| Crystal | Space group | Theory | Remark | Result | measured |
|---|---|---|---|---|---|
| LaB4 | P4/mbm | B3LYP | - | V/N 11.3 Å^3/atom | volume 11.21 Å³/atom (diffraction) |
| orthorhombic zinc silicon nitride | - | r²SCAN+rVV10 | - | V/N 10.2 Å^3/atom | - |
| L21 GaVNi2 | - | MACE-MPA-0 (a learned potential that was trained on PBE), at its own relaxed structure and not DFT's | - | enthalpy of formation -0.28 eV/atom | - |
| trigonal Mg2EuSb2 | P-3m1 | B3LYP | in its own antiferromagnetic order | magnetic moment per atom 0.00 Bohr magnetons per atom | saturation moment per atom 1.4 μB (trigonal CaAl2Si2-type, single crystal, in a saturating field, 1.8 K, isothermal magnetization up to 5.5 T) |
| cubic cerium hexaboride | Pm-3m | PBE | - | shear modulus of a randomly oriented polycrystal 119 GPa; Young's modulus (isotropic average) 289 GPa; Poisson's ratio of a randomly oriented polycrystal 0.215; elastic tensor component C11 480 GPa; elastic tensor component C12 13.4 GPa; elastic tensor component C13 13.4 GPa | C11 473 GPa (single crystal, 200 K, ultrasonic), C12 19 GPa (CsCl-type) |
| tetragonal lead(II) oxide | P4/nmm | PBE0 | - | static dielectric constant κ 13.7 | static permittivity 25.9 (tetragonal, 298 K) |
| skutterudite iridium triarsenide | - | r²SCANh | - | calculated bandgap 0.82 eV | - |
| SbAs | R3m | revPBE+D3 | - | enthalpy of formation -0.02 eV/atom | - |
| rock salt lanthanum nitride | Fm-3m | BEEF-vdW | - | lattice parameter a 5.327 Å | a = 5.301 Å (diffraction) |
| zircon-type lutetium orthovanadate | - | optB88-vdW | - | V/N 13.0 Å^3/atom | volume 12.80 Å³/atom (298 K, diffraction) |
| tetragonal thallium monoselenide | I4/mcm | PET-OMATPES (a learned potential that was trained on r²SCAN), at its own relaxed structure and not DFT's | - | V/N 29.4 Å^3/atom | volume 28.02 Å³/atom (diffraction) |
| scheelite-type SrMoO4 | I41/a | revPBE | of the electrons alone, at long wavelengths | index of refraction 1.85; double refraction 0.00340 | refractive index 1.91 (at 589 nm) |
| orthorhombic Rb3Ti3O20P5 | Pca21 | optB88-vdW | - | V/N 14.0 Å^3/atom | - |
| KInS2 | C2/c | r²SCAN | - | lattice parameter a 11.089 Å; lattice constant b 11.087 Å; unit-cell edge length c 15.086 Å; unit cell parameter beta 100.65 ° | - |
| monoclinic gold monoselenide | C2/m | PBEsol | - | lattice parameter a 7.886 Å; lattice constant b 3.728 Å; unit-cell edge length c 6.427 Å; unit cell parameter beta 109.23 ° | a = 8.355, b = 3.663, c = 6.262 Å (X-ray diffraction, on the paper's own axes) |
| rock salt sodium bromide | - | r²SCAN+D4 | - | bulk modulus 23 GPa | bulk modulus 22.6 GPa (4.2 K) |
| rhombohedral potassium magnesium carbonate | R-3m | PBEsol | - | shear modulus of a randomly oriented polycrystal 26.9 GPa; Young's modulus (isotropic average) 70.0 GPa; Poisson's ratio of a randomly oriented polycrystal 0.299; elastic tensor component C11 166 GPa; elastic tensor component C12 51.8 GPa; elastic tensor component C13 27.1 GPa | - |
| hexagonal AlTa4C3 | P63/mmc | HSE06+D3 | - | lattice parameter a 3.049 Å; unit-cell edge length c 24.292 Å | a = 3.09, c = 23.7 Å (β) |
| rock salt calcium oxide | Fm-3m | B3LYP | - | lattice parameter a 4.832 Å | a = 4.8 Å (sodium chloride structure, 298 K) |
| chalcopyrite copper aluminum diselenide | I-42d | r²SCAN0 | - | calculated E_g (direct) 3.36 eV | band gap 2.7 eV |
| tetragonal mercurous fluoride | I4/mmm | PBE | - | V/N 20.7 Å^3/atom | volume 18.25 Å³/atom (diffraction) |
| C15 Ir2Ho | - | OFR2 | - | V/N 17.4 Å^3/atom | volume 17.51 Å³/atom (diffraction) |
| cubic SnMnPd2 | Fm-3m | rev-vdW-DF2 | - | V/N 16.2 Å^3/atom | volume 16.25 Å³/atom (diffraction) |
| monoclinic Sn4Ni3 | C2/m | HSEsol | - | shear modulus of a randomly oriented polycrystal 60.2 GPa; Young's modulus (isotropic average) 156 GPa; Poisson's ratio of a randomly oriented polycrystal 0.294; elastic tensor component C11 224 GPa; elastic tensor component C12 87.4 GPa; elastic tensor component C13 74.1 GPa | shear modulus 50 GPa (293 K, from Young's modulus and Poisson's ratio measured in compression), Young's modulus 133.3 GPa (monoclinic), Poisson's ratio 0.33 (static compression test) |
| CsYHgSe3 | Cmcm | B3LYP | - | lattice parameter a 4.371 Å; lattice constant b 16.638 Å; unit-cell edge length c 11.340 Å | a = 4.223, b = 15.839, c = 10.997 Å (153 K, diffraction, on the paper's own axes) |
| Be2C | Fm-3m | MS2 | - | enthalpy of formation -0.26 eV/atom | formation enthalpy -117.15 kJ/mol (298.15 K) |
| beta-sodium disulfide | - | r²SCAN | - | lattice parameter a 4.469 Å; unit-cell edge length c 10.222 Å | a = 4.494, c = 10.228 Å (X-ray rotation and powder photographs) |
| gaspéite (nickel carbonate) | - | rev-vdW-DF2 | in its own antiferromagnetic order | magnetic moment per atom 0.00 Bohr magnetons per atom | - |
| Cr7C3 | Pnma | B3LYP | - | magnetic moment per atom 0.40 Bohr magnetons per atom | - |
| cubic FeCo2Si | Fm-3m | vdW-DF2 | - | lattice parameter a 5.742 Å | a = 5.64 Å (Heusler) |
| monoclinic LuCd4O10B3 | Cm | r²SCANh | - | calculated bandgap 3.53 eV | - |
| Nb5Ga3 | I4/mcm | revPBE | - | lattice parameter a 10.401 Å; unit-cell edge length c 5.102 Å | a = 10.306, c = 5.07 Å (W5Si3 type) |